C<sub>18</sub>H<sub>4</sub>Cl<sub>4</sub>Sb<sub>4</sub>S<sub>4</sub> (P-1) / HSE06+D3 (remark: doubtful: it relaxed to a cell whose proportions differ from the given one's by over 8%) / calculated band gap E<sub>g</sub> 1.6 eV
RbTiBr<sub>3</sub> (P6<sub>3</sub>/mmc), -1.6% biaxial strain in the (11-20) plane / DFT (r2SCAN) (remark: doubtful: the k-mesh, or the interpolation on it, may be too coarse) / net magnetic moment μ 0.3 μ_B/atom
Sn<sub>2</sub>PtTe<sub>6</sub> (P-3m1) / rev-vdW-DF2 / C33 62.77 GPa / C44 10.25 GPa / Poisson's ratio ν<sub>H</sub> in the Hill approximation 0.373
NbRh (P4/mmm) / DFT (LDA) / cell volume per atom 15 A^3/atom; vs measured: volume = 15.38 Å³/atom (diffraction)